First-principles data

We ran DFT (r2SCAN) on VTc2Rh [No. 63] and found that its calculated energy band gap is 0.0 eV.

When LiGeBO4 [No. 82] is calculated with hybrid DFT (HSE06), the calculated energy band gap is 6.8 eV.

When H2SiO2 [No. 212] is calculated with DFT (r2SCAN), the calculated energy band gap is 7.6 eV.

We ran hybrid DFT (HSE06) on Hg2GeSe4 [No. 82] and found that its calculated energy band gap is 1.2 eV. When it is measured, the band gap is 1.17 eV (powder, UV-vis diffuse reflectance).

We ran r2SCAN+U on K2MgMnF6 [No. 123] and found that its calculated energy band gap is 4.6 eV.

We ran DFT (r2SCAN) on LaFeSn2 [No. 129] and found that its calculated energy band gap is 0.0 eV.

We ran DFT (r2SCAN) on SrHfN2 [P4/nmm] and found that its calculated energy band gap is 2.0 eV.

We ran hybrid DFT (HSE06) on NaLiSe [No. 62] and found that its calculated energy band gap is 3.5 eV.

When Na3Ag2Cu(CN)6 [No. 12] is calculated with hybrid DFT (HSE06), the calculated energy band gap is 3.0 eV.

We ran hybrid DFT (HSE06) on Cr4Se3S [No. 3] and found that its calculated energy band gap is 1.5 eV.

We ran r2SCAN+rVV10 on high-temperature tetragonal niobium oxyphosphate and found that its calculated energy band gap is 3.7 eV.

When Fe(OH)2F [Cc] is calculated with hybrid DFT (HSE06), the calculated energy band gap is 4.1 eV.

We ran hybrid DFT (HSE06) on Na2SiSe3 [Cmc21] and found that its calculated energy band gap is 3.2 eV.

We ran hybrid DFT (HSE06) on RbAuCl3 [C2/m] and found that its calculated energy band gap is 0.9 eV.

When AcNbO4 [No. 36] is calculated with PBE0, the calculated energy band gap is 5.2 eV.

We ran r2SCANh on Li5Lu5Mg2O12 [No. 51] and found that its calculated energy band gap is 5.5 eV.